Simulation summary

LiCO2 in #14; HSE06@PBE; computed band gap 5.07 eV
ordered W0.25Mo0.75Te2 in #187, -3% uniaxial strain along [11-20], other dimensions held; HSE06@PBE; computed band gap 1.03 eV
CdHf5 in P-62m; PBEsol; computed band gap 0.00 eV
AlGaO3 in #167; HSEsol; computed band gap 4.73 eV; vs measured: AlGaO3 (alloy, R-3c): band gap 6.45 eV (film, XPS energy-loss onset)
TlGaTe2, sheet; HSE06@PBE; computed band gap 1.27 eV
ordered Hf0.5Zr0.5O2 in #115, -0.75% biaxial strain in the (001) plane; PBEsol; computed band gap 4.30 eV
PdK2C2 in #164; HSE06; computed band gap 2.26 eV; vs measured: optical gap 2.55 eV (at the absorption edge's inflection point, at an unstated temperature, by diffuse reflectance, on a powder)
ordered PtS0.75Se1.25 in #156, +1.2% biaxial strain in the (0001) plane; r2SCAN+D3(BJ); computed band gap 0.00 eV